{"formula": "GaAlSb2", "sg": "R3m", "xc": "DFT-LDA", "C33 [GPa]": 112.3, "C44 [GPa]": 29.49, "Hill-averaged Poisson ratio": 0.253, "empirically estimated Vickers hardness [GPa]": 5.026, "polycrystalline longitudinal elastic wave velocity v_l [km s⁻¹]": 4.474, "polycrystalline transverse sound velocity [km s⁻¹]": 2.573, "experimental value": "Al0.5Ga0.5Sb (alloy, F-43m): Knoop hardness 335 kgf/mm² (polycrystal)"}
{"formula": "NbMo3N4", "sg": "P-6m2", "xc": "GGA-PBEsol", "C33 [GPa]": 782.2, "C44 [GPa]": 252.1}
{"formula": "InSbSe2Te", "sg": "R3m", "xc": "PBE+D3(BJ)", "C33 [GPa]": 39.26, "C44 [GPa]": 8.90, "Hill-averaged Poisson ratio": 0.335}
{"formula": "TaWS8", "sg": "P422", "xc": "GGA-PBE", "C33 [GPa]": 184.2, "C44 [GPa]": 36.30}
{"formula": "AuLiI2", "sg": "R3m", "xc": "GGA-PBEsol", "C33 [GPa]": 28.28, "C44 [GPa]": 4.55, "Hill-averaged Poisson ratio": 0.392, "polycrystalline longitudinal elastic wave velocity v_l [km s⁻¹]": 2.347, "polycrystalline transverse sound velocity [km s⁻¹]": 0.991, "Debye temperature from elastic wave velocities [K]": 104.6}
{"formula": "MgHgTe2", "sg": "P3m1", "xc": "GGA-PBE", "C33 [GPa]": 57.99, "C44 [GPa]": 9.90, "Hill-averaged Poisson ratio": 0.340, "polycrystalline longitudinal elastic wave velocity v_l [km s⁻¹]": 2.995, "polycrystalline transverse sound velocity [km s⁻¹]": 1.475, "Debye temperature from elastic wave velocities [K]": 149.8}
{"formula": "HfSi3C4", "sg": "P3m1", "xc": "GFN1-xTB (tight binding)", "C33 [GPa]": 319.7, "C44 [GPa]": 6.80, "Hill-averaged Poisson ratio": 0.381}
{"formula": "SiSSe", "sg": "P3m1", "xc": "DFT-LDA", "C33 [GPa]": 33.31, "C44 [GPa]": 11.34}
{"formula": "MgZn2S3", "sg": "P3m1", "xc": "GGA-PBE", "C33 [GPa]": 117.9, "C44 [GPa]": 22.09}
{"formula": "Tl", "sg": "P63/mmc", "xc": "GGA-PBEsol", "C33 [GPa]": 61.41, "C44 [GPa]": 9.68, "direction-averaged ω_p [eV]": 7.802, "intraband plasma frequency ω_p (E ∥ ab) [eV]": 7.306, "bare c-axis plasma frequency ω_p,c [eV]": 8.710, "direction-averaged resistivity scaling figure of merit (ρ_0λ) [10⁻¹⁶ Ω m²]": 10.74, "experimental value": "C33 52.8 GPa (hexagonal, single crystal, 298 K, adiabatic), C44 7.26 GPa (single crystal, 300 K, ultrasonic pulse-echo)"}
{"formula": "LiGaS2", "sg": "P3m1", "xc": "GGA-PBE", "C33 [GPa]": 53.68, "C44 [GPa]": 12.05}
{"formula": "chalcopyrite CuGaTe2", "sg": "I-42d", "xc": "GGA-PBEsol", "C33 [GPa]": 78.99, "C44 [GPa]": 35.81, "Hill-averaged Poisson ratio": 0.294, "polycrystalline longitudinal elastic wave velocity v_l [km s⁻¹]": 3.908, "polycrystalline transverse sound velocity [km s⁻¹]": 2.110, "Debye temperature from elastic wave velocities [K]": 234.4, "experimental value": "longitudinal speed of sound 3.817 km/s, transverse speed of sound 2.12 km/s (by ultrasonic pulses), Debye temperature 183 K (chalcopyrite)"}
{"formula": "Pb2TiSnO6", "sg": "P4/mmm", "xc": "GGA-PBE", "C33 [GPa]": 260.2, "C44 [GPa]": 85.10}
{"formula": "rhombohedral KAsF6", "sg": "R-3", "xc": "r²SCAN", "C33 [GPa]": 48.64, "C44 [GPa]": 9.04, "Hill-averaged Poisson ratio": 0.268, "polycrystalline longitudinal elastic wave velocity v_l [km s⁻¹]": 3.365, "polycrystalline transverse sound velocity [km s⁻¹]": 1.894, "Debye temperature from elastic wave velocities [K]": 262.8}
{"formula": "stishovite (SiO2)", "sg": "P42/mnm", "xc": "DFT-LDA", "C33 [GPa]": 742.1, "C44 [GPa]": 252.0, "Hill-averaged Poisson ratio": 0.215, "polycrystalline longitudinal elastic wave velocity v_l [km s⁻¹]": 11.86, "polycrystalline transverse sound velocity [km s⁻¹]": 7.144, "Debye temperature from elastic wave velocities [K]": 1190, "experimental value": "C33 776 GPa (stishovite (rutile structure), 298 K), C44 258 GPa (stishovite, Brillouin scattering), Poisson's ratio 0.217 (single crystal, Hill average of measured single-crystal constants), longitudinal speed of sound 11.78 km/s (polycrystal, ultrasonic), transverse speed of sound 7.36 km/s (stishovite, 298 K, isotropic average from elastic moduli), Debye temperature 1183 K (single crystal, from elastic constants, mean sound speed from measured single-crystal elastic constants)"}
{"formula": "In2AlP2As", "sg": "P3m1", "case": "in the In2GaP2As lattice", "xc": "GGA-PBEsol", "C33 [GPa]": 130.7, "C44 [GPa]": 28.55, "Hill-averaged Poisson ratio": 0.290, "polycrystalline longitudinal elastic wave velocity v_l [km s⁻¹]": 5.031, "polycrystalline transverse sound velocity [km s⁻¹]": 2.734, "Debye temperature from elastic wave velocities [K]": 312.6}